## tetragonal YNi₂Si₂ (I4/mmm), -1% biaxial strain in the (110) plane
DFT-HSE06 results
volume per atom: 14.6 Å³/atom
observed: unstrained YNi2Si2 (I4/mmm): volume = 14.97 Å³/atom (diffraction)